Calculated properties

When rutile MgF2 (P42/mnm) is calculated with r2SCAN+rVV10, the static dielectric constant is 5. In the lab, it shows a static permittivity of 5 (bulk value). When wurtzite BeO is calculated with B3LYP, the static dielectric constant is 7. In experiments on BeO (P63mc), the static permittivity is 6.4 (298 K, at 10 GHz). We ran r2SCAN+rVV10 on perovskite BaSnO3 and found that its static dielectric constant is 18. In the lab, BaSnO3 (Pm-3m) shows a static permittivity of 18 (cubic perovskite). We ran B3LYP on sapphire (Al2O3) and found that its static dielectric constant is 11. Experiment gives it a static permittivity of 9.4 (alumina substrate ceramic). When yttrium gallium garnet (Y3Ga5O12) is calculated with GGA-PBEsol, the static dielectric constant is 13. As measured, it has a static permittivity of 11.56 (ceramic, sintered at 1500 C). When ilmenite-type CoTiO3 is calculated with revPBE+D3 (remark: D3 may have made this false), the static dielectric constant is 30. Measurements on CoTiO3 (R-3) find a static permittivity of 19.5 (ceramic, microwave frequency). We ran r2SCAN+D4 on geikielite (MgTiO3) (R-3) and found that its static dielectric constant is 18. Experiment gives it a static permittivity of 17. When melilite-type Ca2MgSi2O7 is calculated with r2SCAN0, the static dielectric constant is 10. In experiments on Ca2MgSi2O7 (P-421m), the static permittivity is 7.97 (along c, two-terminal capacitance at 1 MHz). We ran r²SCAN on SmNbO4 (C2/c) and found that its static dielectric constant is 20. Experimentally, it has a static permittivity of 18.8 (ceramic, microwave frequency (GHz)). We ran BLYP on chalcopyrite CuGaS2 and found that its static dielectric constant is 13. In the lab, it shows a static permittivity of 7.6. We ran revPBE on chalcopyrite ZnSiAs2 and found that its static dielectric constant is 15. When monoclinic Na3AlF6 is calculated with PBE+D3, the static dielectric constant is 7. As measured, it has a static permittivity of 6 (bulk value). When rocksalt BaS (Fm-3m) is calculated with B3LYP, the static dielectric constant is 14. As measured, it has a static permittivity of 11.3. We ran BLYP on CsCl-type CsI and found that its static dielectric constant is 12. In experiments on CsI (Pm-3m), the static permittivity is 6.31 (298 K, at 1.6 kHz). When orthorhombic CsPbBr3 (Pnma) is calculated with revPBE+D3, the static dielectric constant is 20. As measured, it has a static permittivity of 20.5 (MHz dielectric measurement). When TlTiO(PO4) (Pna21) is calculated with r2SCAN0, the static dielectric constant is 22. We ran r2SCAN+rVV10, with HSE06's ε∞ on LiCuVO4 (Imma) and found that its static dielectric constant is 11. As measured, it has a static permittivity of 7.4 (single crystal, along a, 2 K, linear background of quasi-static polarisation loops). We ran revPBE+D3 on wolframite-type MnMoO4 (P2/c) (remark: D3 may have made this false) and found that its static dielectric constant is 26. In experiments on MnMoO4 (C2/m), the static permittivity is 8.5 (ceramic, microwave frequency). When tetragonal scheelite BiVO4 (I41/a) is calculated with r2SCANh, the static dielectric constant is 94. In the lab, BiVO4 (C2/c) shows a static permittivity of 68 (polycrystal, microwave measurement at 5 GHz). We ran r2SCAN0 on zincblende CuCl and found that its static dielectric constant is 6. Experiment gives it a static permittivity of 10 (293 K, at 3 MHz). We ran HSE06+D3 on NdScO3 (Pnma) and found that its static dielectric constant is 21. As measured, NdScO3 (Pnma) has a static permittivity of 27 (polycrystal, 298 K). We ran HSE06+D3 on SmAlO3 (Pnma) and found that its static dielectric constant is 18. When it is measured, the static permittivity is 19. When Ca2AlTaO6 (P21/c) is calculated with r2SCAN+D4, the static dielectric constant is 21. Experimentally, Ca(Al0.5Ta0.5)O3 (alloy, perovskite, P21/c) has a static permittivity of 20 (ceramic, microwave frequency). We ran r2SCAN+D4 on cubic SrF2 and found that its static dielectric constant is 7. When SrF2 (Fm-3m) is measured, the static permittivity is 6.2.